Relaxed structures from a DFT study of Zr on Zn's site in ZnS (F-43m)

They can include metastable forms and reference structures, such as a clean host or a free molecule. Learned potentials proposed many of the starting structures, and made any amorphous part.

A periodic cell (S27Zn26Zr, charge +2), relaxed in HSE06:
54
Lattice="-8.0852 0 8.0852 0 8.0852 8.0852 -8.0852 8.0852 0" pbc="T T T"
Zn -2.755 2.763 0.071
Zn -5.309 5.32 0.057
Zn -5.389 2.713 2.697
Zn -2.702 5.398 2.7
Zn -2.77 0.076 2.769
Zn -0.069 2.767 2.757
Zn -8.028 5.317 2.778
Zn -5.324 8.036 2.761
S -4.042 4.046 4.043
S -6.744 6.746 4.051
S -9.429 9.431 4.055
Zn -5.315 0.077 5.313
Zn -8.019 2.76 5.334
Zn -0.059 5.321 5.309
Zn -2.758 8.033 5.329
Zn -2.697 2.712 5.386
Zn -10.764 5.41 5.406
Zn -5.386 5.397 5.382
Zn -8.087 8.093 5.413
Zn -5.406 10.769 5.406
S -6.741 4.06 6.741
S -9.431 6.741 6.738
S -4.054 6.744 6.743
S -12.113 9.432 6.74
S -6.74 9.432 6.741
S -9.425 12.125 6.744
Zn -5.328 2.767 8.015
Zn -2.776 5.321 8.025
Zn -8.085 5.423 8.085
Zn -10.756 8.094 8.083
Zn -5.415 8.094 8.086
Zn -8.086 10.765 8.084
Zr -8.074 16.102 8.096
S -9.429 4.061 9.43
S -12.118 6.747 9.427
S -6.738 6.741 9.432
S -9.43 9.433 9.43
S -4.058 9.431 9.431
S -6.745 12.125 9.426
S -14.795 9.473 9.457
S -12.134 12.118 9.453
S -9.506 14.761 9.503
Zn -5.406 5.411 10.763
Zn -8.084 8.093 10.755
Zn -10.764 10.769 10.764
S -9.427 6.746 12.118
S -6.741 9.432 12.114
S -12.124 9.452 12.131
S -14.801 12.118 12.121
S -9.452 12.114 12.139
S -12.126 14.803 12.128
S -9.448 9.457 14.813
S -12.117 12.116 14.803
S -14.75 14.762 14.751

A periodic cell (S27Zn26Zr, charge +1, net moment 1 μB), relaxed in HSE06:
54
Lattice="-8.0852 0 8.0852 0 8.0852 8.0852 -8.0852 8.0852 0" pbc="T T T"
Zn -2.733 2.746 0.043
Zn -5.327 5.335 0.033
Zn -2.741 0.035 2.739
Zn -5.388 2.7 2.703
Zn -0.038 2.75 2.734
Zn -2.701 5.408 2.708
Zn -5.358 8.076 2.726
Zn -8.06 5.338 2.751
S -4.042 4.045 4.043
S -6.743 6.747 4.036
S -9.43 9.428 4.041
Zn -5.344 0.035 5.345
Zn -0.026 5.341 5.336
Zn -8.048 2.746 5.353
Zn -2.698 2.7 5.382
Zn -10.77 5.401 5.401
Zn -5.385 5.409 5.376
Zn -8.088 8.092 5.398
Zn -2.725 8.074 5.361
Zn -5.399 10.773 5.401
S -6.732 4.065 6.73
S -9.431 6.74 6.738
S -4.044 6.745 6.738
S -12.123 9.43 6.736
S -6.741 9.429 6.74
S -9.433 12.119 6.735
Zn -5.35 2.751 8.042
Zn -2.756 5.339 8.052
Zn -8.085 5.41 8.085
Zn -10.771 8.093 8.082
Zn -5.4 8.092 8.087
Zn -8.086 10.778 8.084
Zr -8.078 16.114 8.091
S -9.437 4.065 9.441
S -12.126 6.745 9.433
S -6.738 6.74 9.433
S -9.429 9.429 9.43
S -4.047 9.43 9.435
S -12.133 12.117 9.446
S -6.736 12.119 9.436
S -14.774 9.53 9.474
S -9.525 14.714 9.514
Zn -5.4 5.402 10.769
Zn -8.084 8.092 10.771
Zn -10.771 10.773 10.768
S -9.426 6.747 12.135
S -12.126 9.443 12.129
S -6.739 9.428 12.13
S -14.806 12.118 12.124
S -9.449 12.115 12.135
S -12.127 14.806 12.129
S -14.727 14.713 14.744
S -9.475 9.521 14.788
S -12.118 12.114 14.81

A periodic cell (S27Zn26Zr, net moment 2 μB), relaxed in HSE06 with forces of up to 0.11 eV/Å left:
54
Lattice="-8.0852 0 8.0852 0 8.0852 8.0852 -8.0852 8.0852 0" pbc="T T T"
Zn -2.724 2.728 0.006
Zn -5.366 5.366 0.005
Zn -2.716 0.001 2.717
Zn -5.387 2.694 2.697
Zn -0.005 2.727 2.724
Zn -8.08 5.365 2.72
Zn -5.361 8.085 2.723
S -4.042 4.04 4.044
S -6.734 6.734 4.042
S -9.432 9.429 4.041
Zn -5.368 0.001 5.369
Zn -8.079 2.728 5.361
Zn -2.696 2.695 5.388
Zn -10.777 5.401 5.393
Zn -5.389 5.394 5.391
Zn -0.004 5.366 5.367
Zn -8.085 8.089 5.386
Zn -2.724 8.084 5.361
Zn -5.397 10.782 5.396
S -6.735 4.042 6.737
S -9.43 6.74 6.741
S -4.039 6.734 6.737
S -12.129 9.43 6.737
S -6.74 9.426 6.741
S -9.434 12.122 6.736
Zr -8.085 0.004 8.086
Zn -5.362 2.726 8.081
Zn -8.085 5.394 8.085
Zn -2.718 5.367 8.082
Zn -10.784 8.09 8.085
Zn -5.386 8.089 8.085
Zn -8.085 10.786 8.085
S -9.433 4.043 9.435
S -12.128 6.733 9.436
S -6.739 6.739 9.431
S -9.428 9.426 9.43
S -4.039 9.429 9.434
S -12.126 12.127 9.442
S -6.734 12.121 9.437
S -14.731 9.527 9.525
S -9.516 14.732 9.518
Zn -10.78 5.394 10.781
Zn -5.393 5.401 10.777
Zn -8.085 8.09 10.784
Zn -10.775 10.782 10.773
S -9.433 6.734 12.13
S -12.127 9.448 12.129
S -6.736 9.43 12.131
S -14.813 12.127 12.129
S -9.443 12.127 12.127
S -12.127 14.818 12.129
S -9.525 9.529 14.731
S -14.738 14.732 14.74
S -12.128 12.127 14.814

A periodic cell (S27Zn26Zr, charge -1, net moment 1 μB), relaxed in HSE06 with forces of up to 0.13 eV/Å left:
54
Lattice="-8.0852 0 8.0852 0 8.0852 8.0852 -8.0852 8.0852 0" pbc="T T T"
Zn -2.785 2.816 0.048
Zn -2.734 0.009 2.724
S -4.053 4.025 4.008
S -6.742 6.725 4.01
S -9.415 9.414 4.004
Zn -5.324 0.028 5.325
Zn -2.674 2.691 5.335
Zn -8.041 2.794 5.284
Zn -5.407 5.381 5.362
Zn -8.082 8.084 5.375
Zn -2.422 7.835 5.578
Zn -0.664 6.08 6.031
S -6.711 4.009 6.73
S -9.418 6.71 6.722
S -12.09 9.427 6.704
S -6.732 9.424 6.71
S -9.493 12.065 6.748
S -4.117 6.673 6.757
Zn -8.084 10.783 8.036
Zn -13.428 5.378 8.084
Zn -8.073 5.369 8.078
Zn -10.765 8.075 8.07
Zn -5.415 8.075 8.054
Zn -13.452 10.732 8.09
Zn -10.886 13.367 8.09
S -9.389 3.993 9.429
S -12.103 6.718 9.423
S -6.704 6.699 9.406
S -14.754 9.368 9.446
S -9.413 9.428 9.401
S -4.063 9.428 9.416
S -6.751 12.137 9.402
S -12.168 12.039 9.492
S -9.596 14.733 9.475
Zn -10.766 5.342 10.725
Zn -8.065 8.062 10.709
Zn -13.379 8.089 10.83
Zn -10.807 10.679 10.814
Zn -16.061 10.787 10.804
Zn -5.415 10.787 10.752
Zn -13.552 13.381 10.831
Zn -8.098 13.491 10.752
S -9.377 6.658 11.922
S -6.746 9.421 12.099
S -9.455 12.143 12.064
S -12.137 14.793 12.094
S -12.009 9.296 12.234
S -14.853 12.111 12.19
Zn -13.459 10.743 13.358
Zn -10.79 13.474 13.462
S -9.579 9.747 14.699
S -14.616 14.783 14.744
S -12.162 12.127 14.779
Zr -8.284 8.056 15.931

A periodic cell (S27Zn26Zr, charge -2), relaxed in HSE06:
54
Lattice="-8.0852 0 8.0852 0 8.0852 8.0852 -8.0852 8.0852 0" pbc="T T T"
Zn -2.905 2.829 0.087
S -4.038 4.053 4.001
S -6.761 6.723 4.001
S -9.433 9.43 4.023
Zn -5.417 5.4 5.347
Zn -2.677 2.732 5.364
Zn -8.091 8.074 5.375
Zn -2.551 7.881 5.52
Zn -7.492 2.046 5.821
Zn -0.653 6.193 6.058
S -6.678 4.055 6.723
S -9.437 6.698 6.708
S -12.096 9.43 6.689
S -6.74 9.429 6.708
S -9.464 12.147 6.748
S -4.118 6.664 6.771
Zn -8.091 5.344 8.042
Zn -8.087 10.804 8.042
Zn -10.772 8.083 8.054
Zn -5.431 8.066 8.059
Zn -13.495 10.73 8.079
Zn -10.853 13.414 8.149
S -9.437 4.007 9.42
S -12.14 6.738 9.395
S -6.715 6.657 9.389
S -14.858 9.401 9.442
S -9.415 9.428 9.39
S -4.052 9.376 9.434
S -6.737 12.13 9.403
S -9.412 14.743 9.434
S -12.13 12.011 9.489
Zn -10.783 5.395 10.712
Zn -8.046 8.059 10.684
Zn -5.367 10.802 10.719
Zn -13.465 8.098 10.774
Zn -16.094 10.83 10.828
Zn -13.51 13.366 10.809
Zn -8.143 13.384 10.819
Zn -10.737 16.113 10.766
Zn -10.726 10.735 10.883
S -9.401 6.706 11.937
S -6.572 9.315 11.955
S -12.041 14.718 12.068
S -12.092 9.321 12.163
S -9.302 11.986 12.19
S -14.864 12.158 12.19
Zn -13.472 10.774 13.363
Zn -10.697 13.342 13.41
Zn -13.357 16.091 13.392
S -9.894 9.9 14.537
S -12.223 12.19 14.789
S -14.704 14.942 14.823
Zr -8.52 8.442 15.784
Zn -13.543 13.527 16.133

A periodic cell (S27Zn26Zr, charge -1, net moment 3 μB), relaxed in HSE06:
54
Lattice="-8.0852 0 8.0852 0 8.0852 8.0852 -8.0852 8.0852 0" pbc="T T T"
Zn -5.41 5.41 0.005
Zn -2.738 2.74 0.088
Zn -8.079 5.409 2.677
Zn -2.681 5.381 2.701
Zn -10.727 8.043 2.703
S -4.032 4.027 4.053
S -6.721 6.721 4.053
S -9.417 9.422 4.06
Zn -7.994 2.739 5.349
Zn -2.739 7.979 5.346
Zn -10.769 5.371 5.401
Zn -5.384 5.381 5.406
Zn -13.469 8.043 5.443
Zn -8.068 8.079 5.396
Zn -10.769 10.771 5.402
Zn -8.047 13.473 5.433
S -9.42 12.108 6.75
S -6.703 4.038 6.767
S -9.418 6.726 6.753
S -4.045 6.695 6.768
S -12.111 9.421 6.753
S -6.719 9.42 6.752
Zn -8.073 5.383 8.097
Zn -10.774 8.079 8.101
Zn -5.373 8.079 8.099
Zn -13.47 10.743 8.132
Zn -8.07 10.78 8.099
Zn -10.736 13.473 8.124
S -12.117 6.721 9.448
S -6.723 6.725 9.447
S -14.808 9.418 9.449
S -12.113 12.115 9.447
S -9.413 14.806 9.443
S -9.404 4.038 9.466
S -9.418 9.421 9.45
S -4.03 9.399 9.469
S -6.718 12.109 9.452
Zn -13.49 8.087 10.765
Zn -8.072 8.08 10.795
Zn -16.125 10.744 10.786
Zn -10.771 10.779 10.81
Zn -5.378 10.754 10.791
Zn -13.455 13.467 10.799
S -9.403 6.695 12.123
S -12.148 9.41 12.106
S -6.7 9.398 12.138
S -14.807 12.115 12.141
S -9.404 12.152 12.107
S -12.11 14.816 12.145
Zn -13.445 10.779 13.483
S -9.811 9.793 14.443
S -14.815 14.808 14.843
S -12.149 12.153 14.852
Zr -8.419 8.414 15.84

A periodic cell (S27Zn26Zr, charge +2), relaxed in DD-RSH-CAM with forces of up to 0.10 eV/Å left:
54
Lattice="-8.0852 0 8.0852 0 8.0852 8.0852 -8.0852 8.0852 0" pbc="T T T"
Zn -2.753 2.761 0.069
Zn -5.309 5.32 0.055
Zn -5.391 2.712 2.696
Zn -2.702 5.399 2.7
Zn -2.769 0.074 2.768
Zn -0.066 2.766 2.755
Zn -8.03 5.316 2.778
Zn -5.325 8.039 2.759
S -4.042 4.046 4.043
S -6.744 6.748 4.049
S -9.427 9.431 4.055
Zn -5.316 0.075 5.314
Zn -8.021 2.757 5.337
Zn -0.057 5.322 5.309
Zn -2.756 8.035 5.331
Zn -2.695 2.711 5.388
Zn -10.764 5.41 5.406
Zn -5.386 5.397 5.382
Zn -8.086 8.092 5.413
Zn -5.406 10.768 5.406
S -6.742 4.061 6.741
S -9.431 6.742 6.739
S -4.053 6.746 6.744
S -12.113 9.432 6.742
S -6.741 9.432 6.741
S -9.424 12.127 6.745
Zn -5.329 2.765 8.016
Zn -2.775 5.321 8.027
Zn -8.085 5.422 8.085
Zn -10.757 8.092 8.083
Zn -5.415 8.092 8.086
Zn -8.086 10.765 8.084
Zr -8.075 16.102 8.096
S -9.429 4.062 9.429
S -12.12 6.748 9.426
S -6.738 6.741 9.432
S -9.43 9.433 9.43
S -4.058 9.431 9.43
S -6.746 12.128 9.424
S -14.798 9.47 9.454
S -12.135 12.118 9.455
S -9.501 14.765 9.498
Zn -5.406 5.411 10.763
Zn -8.085 8.092 10.755
Zn -10.764 10.768 10.764
S -9.427 6.748 12.119
S -6.743 9.432 12.114
S -12.124 9.455 12.131
S -14.799 12.118 12.121
S -9.455 12.114 12.14
S -12.126 14.801 12.128
S -9.445 9.453 14.816
S -12.116 12.115 14.801
S -14.755 14.766 14.755

A periodic cell (S27Zn26Zr, charge +1, net moment 1 μB), relaxed in DD-RSH-CAM:
54
Lattice="-8.0852 0 8.0852 0 8.0852 8.0852 -8.0852 8.0852 0" pbc="T T T"
Zn -2.733 2.746 0.045
Zn -5.324 5.332 0.035
Zn -2.74 0.033 2.739
Zn -5.389 2.699 2.703
Zn -0.037 2.748 2.733
Zn -2.701 5.41 2.709
Zn -5.359 8.078 2.724
Zn -8.061 5.339 2.75
S -4.042 4.045 4.043
S -6.745 6.75 4.034
S -9.429 9.427 4.04
Zn -5.346 0.032 5.346
Zn -0.025 5.342 5.337
Zn -8.049 2.744 5.355
Zn -2.697 2.699 5.382
Zn -10.77 5.4 5.401
Zn -5.385 5.41 5.375
Zn -8.087 8.091 5.399
Zn -2.723 8.077 5.363
Zn -5.399 10.772 5.401
S -6.733 4.067 6.729
S -9.432 6.74 6.738
S -4.045 6.748 6.737
S -12.123 9.43 6.736
S -6.741 9.43 6.741
S -9.432 12.121 6.735
Zn -5.349 2.75 8.04
Zn -2.758 5.337 8.049
Zn -8.085 5.409 8.085
Zn -10.771 8.092 8.082
Zn -5.401 8.092 8.087
Zn -8.085 10.777 8.084
Zr -8.078 16.115 8.091
S -9.437 4.067 9.441
S -12.126 6.748 9.433
S -6.738 6.74 9.433
S -9.429 9.43 9.43
S -4.048 9.429 9.436
S -12.134 12.117 9.448
S -6.737 12.12 9.436
S -14.777 9.526 9.466
S -9.523 14.718 9.506
Zn -5.4 5.401 10.769
Zn -8.083 8.092 10.771
Zn -10.771 10.772 10.769
S -9.425 6.75 12.136
S -12.126 9.445 12.13
S -6.74 9.427 12.131
S -14.805 12.118 12.124
S -9.45 12.115 12.135
S -12.127 14.804 12.129
S -9.472 9.517 14.796
S -12.117 12.114 14.807
S -14.729 14.716 14.752

A periodic cell (S27Zn26Zr, net moment 2 μB), relaxed in DD-RSH-CAM:
54
Lattice="-8.0852 0 8.0852 0 8.0852 8.0852 -8.0852 8.0852 0" pbc="T T T"
Zn -2.724 2.728 0.008
Zn -5.362 5.363 0.006
Zr -8.084 8.085 0.001
Zn -2.718 0.002 2.718
Zn -5.389 2.694 2.696
Zn -0.006 2.728 2.724
Zn -8.079 5.362 2.723
Zn -5.359 8.083 2.726
S -4.041 4.04 4.043
S -6.736 6.736 4.043
S -9.433 9.431 4.041
Zn -5.367 0.002 5.368
Zn -8.078 2.729 5.361
Zn -2.695 2.694 5.39
Zn -10.778 5.4 5.393
Zn -5.388 5.394 5.389
Zn -0.005 5.364 5.364
Zn -8.086 8.089 5.388
Zn -2.726 8.083 5.359
Zn -5.396 10.782 5.396
S -6.735 4.044 6.737
S -9.43 6.739 6.74
S -4.041 6.736 6.737
S -12.129 9.431 6.737
S -6.738 9.428 6.74
S -9.433 12.123 6.737
Zn -5.361 2.727 8.079
Zn -8.085 5.393 8.085
Zn -2.721 5.364 8.08
Zn -10.783 8.089 8.084
Zn -5.387 8.089 8.086
Zn -8.085 10.783 8.085
S -9.433 4.044 9.435
S -12.127 6.736 9.435
S -6.738 6.739 9.432
S -9.43 9.428 9.432
S -4.04 9.431 9.435
S -12.127 12.128 9.444
S -6.735 12.123 9.435
S -14.728 9.529 9.527
S -9.518 14.729 9.52
Zn -10.781 5.394 10.782
Zn -5.392 5.4 10.777
Zn -8.084 8.089 10.783
Zn -10.775 10.782 10.774
S -9.433 6.736 12.129
S -6.736 9.431 12.13
S -12.127 9.452 12.128
S -14.81 12.128 12.128
S -9.446 12.127 12.129
S -12.127 14.817 12.128
S -9.527 9.53 14.729
S -14.735 14.729 14.738
S -12.127 12.127 14.811

A periodic cell (S27Zn26Zr, charge -1, net moment 1 μB), relaxed in DD-RSH-CAM:
54
Lattice="-8.0852 0 8.0852 0 8.0852 8.0852 -8.0852 8.0852 0" pbc="T T T"
Zn -2.784 2.81 0.054
S -4.055 4.024 4.007
S -6.745 6.727 4.008
S -9.413 9.409 4.002
Zn -5.32 0.035 5.322
Zn -2.676 2.683 5.331
Zn -8.042 2.792 5.291
Zn -5.412 5.378 5.36
Zn -8.082 8.079 5.378
Zn -2.419 7.832 5.576
Zn -0.622 6.042 5.989
S -6.711 4.011 6.735
S -9.422 6.706 6.722
S -12.093 9.43 6.709
S -6.728 9.425 6.71
S -9.496 12.059 6.747
S -4.115 6.67 6.75
Zn -8.084 10.779 8.035
Zn -13.427 5.377 8.095
Zn -8.074 5.368 8.082
Zn -10.765 8.073 8.07
Zn -5.408 8.069 8.05
Zn -13.463 10.725 8.098
Zn -10.874 13.38 8.087
S -9.387 3.99 9.433
S -12.108 6.727 9.428
S -6.698 6.698 9.407
S -14.779 9.357 9.441
S -9.421 9.434 9.404
S -4.064 9.425 9.417
S -6.755 12.137 9.402
S -12.174 12.043 9.492
S -9.572 14.757 9.45
Zn -10.772 5.338 10.719
Zn -8.063 8.064 10.701
Zn -8.102 13.5 10.744
Zn -13.387 8.097 10.833
Zn -2.725 8.092 10.799
Zn -10.811 10.686 10.819
Zn -16.057 10.787 10.814
Zn -5.418 10.783 10.75
Zn -13.556 13.379 10.842
S -9.385 6.663 11.912
S -6.75 9.421 12.098
S -9.448 12.147 12.066
S -12.136 14.799 12.093
S -12.009 9.298 12.244
S -14.88 12.136 12.22
Zn -13.463 10.75 13.362
Zn -10.794 13.469 13.461
S -9.567 9.736 14.713
S -12.162 12.128 14.787
S -14.611 14.796 14.757
Zr -8.275 8.05 15.904

A periodic cell (S27Zn26Zr, charge -2), relaxed in DD-RSH-CAM with forces of up to 0.20 eV/Å left:
54
Lattice="-8.0852 0 8.0852 0 8.0852 8.0852 -8.0852 8.0852 0" pbc="T T T"
Zn -2.916 2.834 0.094
S -4.038 4.056 4.003
S -6.759 6.726 3.994
S -9.43 9.425 4.02
Zn -5.421 5.4 5.346
Zn -2.674 2.728 5.359
Zn -8.087 8.071 5.374
Zn -2.56 7.884 5.511
Zn -7.54 2.083 5.781
Zn -0.619 6.179 6.043
S -6.675 4.052 6.728
S -9.438 6.7 6.709
S -12.099 9.438 6.687
S -6.738 9.428 6.709
S -9.466 12.149 6.745
S -4.117 6.656 6.772
Zn -8.091 5.341 8.042
Zn -8.089 10.801 8.038
Zn -10.781 8.083 8.051
Zn -5.426 8.062 8.057
Zn -13.503 10.72 8.088
Zn -10.847 13.418 8.155
S -9.433 4.001 9.419
S -12.139 6.743 9.406
S -6.71 6.652 9.387
S -14.887 9.403 9.44
S -9.419 9.428 9.387
S -4.043 9.362 9.437
S -6.729 12.117 9.401
S -9.392 14.755 9.418
S -12.13 12.01 9.495
Zn -10.779 5.39 10.711
Zn -8.045 8.057 10.677
Zn -5.357 10.794 10.721
Zn -13.477 8.107 10.762
Zn -16.091 10.839 10.843
Zn -13.518 13.362 10.818
Zn -8.132 13.387 10.805
Zn -10.73 16.099 10.765
Zn -10.721 10.731 10.889
S -9.4 6.709 11.937
S -6.568 9.307 11.956
S -12.034 14.703 12.072
S -12.1 9.317 12.163
S -9.271 11.976 12.189
S -14.885 12.183 12.221
Zn -13.478 10.778 13.367
Zn -10.684 13.327 13.414
Zn -13.355 16.081 13.395
S -9.905 9.903 14.545
S -12.232 12.2 14.789
S -14.701 14.957 14.847
Zr -8.527 8.465 15.769
Zn -13.544 13.531 16.143

A periodic cell (S27Zn26Zr, charge -2, net moment 2 μB), relaxed in DD-RSH-CAM:
54
Lattice="-8.0852 0 8.0852 0 8.0852 8.0852 -8.0852 8.0852 0" pbc="T T T"
Zn -2.791 2.784 0.067
S -4.054 4.016 4.005
S -6.745 6.717 4.008
S -9.419 9.409 4.019
Zn -2.674 2.694 5.348
Zn -7.978 2.765 5.284
Zn -5.413 5.371 5.354
Zn -8.077 8.072 5.378
Zn -2.417 7.783 5.649
Zn -0.607 6.079 6.011
S -6.692 4.011 6.743
S -9.415 6.697 6.729
S -12.091 9.421 6.707
S -6.73 9.422 6.718
S -4.154 6.641 6.779
S -9.48 12.077 6.752
Zn -8.084 10.783 8.043
Zn -8.072 5.351 8.088
Zn -10.772 8.063 8.074
Zn -5.416 8.065 8.066
Zn -13.452 10.714 8.113
Zn -10.831 13.423 8.12
Zn -5.405 13.467 8.073
S -9.393 3.982 9.44
S -12.137 6.722 9.411
S -6.704 6.686 9.418
S -14.811 9.401 9.446
S -9.419 9.424 9.404
S -4.041 9.386 9.428
S -6.73 12.096 9.419
S -9.453 14.773 9.405
S -12.143 12.047 9.502
Zn -10.79 5.345 10.702
Zn -8.07 8.053 10.718
Zn -8.097 13.488 10.718
Zn -13.429 8.111 10.802
Zn -10.8 10.675 10.847
Zn -5.391 10.737 10.756
Zn -16.051 10.797 10.845
Zn -13.531 13.379 10.85
Zn -10.734 16.118 10.758
S -9.393 6.642 11.899
S -6.712 9.38 12.096
S -9.419 12.142 12.06
S -12.095 14.785 12.09
S -12.035 9.276 12.225
S -14.865 12.156 12.24
Zn -13.449 10.745 13.364
Zn -13.416 16.133 13.448
Zn -10.777 13.432 13.465
S -9.725 9.89 14.512
S -12.18 12.136 14.803
S -14.676 14.833 14.817
Zr -8.409 8.314 15.792

A periodic cell (S27Zn26Zr, charge -1, net moment 3 μB), relaxed in DD-RSH-CAM with forces of up to 0.18 eV/Å left:
54
Lattice="-8.0852 0 8.0852 0 8.0852 8.0852 -8.0852 8.0852 0" pbc="T T T"
Zn -5.419 5.418 0.011
Zn -2.745 2.746 0.091
Zn -5.375 2.665 2.709
Zn -8.074 5.417 2.668
Zn -2.678 5.378 2.703
Zn -10.719 8.04 2.701
Zn -5.414 8.083 2.671
Zn -8.038 10.735 2.699
S -4.03 4.026 4.055
S -6.718 6.719 4.056
S -9.415 9.42 4.063
Zn -7.99 2.745 5.342
Zn -2.744 7.977 5.341
Zn -5.381 5.378 5.409
Zn -8.066 8.075 5.399
Zn -10.766 10.768 5.405
Zn -8.044 13.474 5.441
Zn -13.47 8.04 5.451
S -9.421 6.721 6.749
S -6.713 9.424 6.749
S -6.701 4.036 6.77
S -4.042 6.694 6.771
S -12.108 9.419 6.755
S -9.417 12.106 6.752
Zn -8.071 5.382 8.099
Zn -10.771 8.075 8.104
Zn -5.373 8.077 8.101
Zn -13.471 10.734 8.133
Zn -8.067 10.775 8.102
Zn -10.728 13.473 8.127
S -14.824 9.402 9.433
S -12.112 12.113 9.444
S -9.398 14.821 9.428
S -9.401 4.036 9.468
S -12.115 6.72 9.451
S -6.718 6.72 9.452
S -9.421 9.424 9.456
S -4.027 9.396 9.473
S -6.715 12.107 9.455
Zn -8.07 8.078 10.796
Zn -10.774 10.781 10.816
Zn -13.449 13.46 10.806
S -9.4 6.694 12.126
S -12.158 9.404 12.097
S -6.697 9.396 12.142
S -14.81 12.113 12.143
S -9.399 12.162 12.098
S -12.109 14.819 12.147
Zn -13.439 10.781 13.481
Zn -10.772 13.45 13.483
S -9.823 9.808 14.431
S -12.159 12.164 14.857
S -14.83 14.823 14.858
Zr -8.444 8.439 15.815
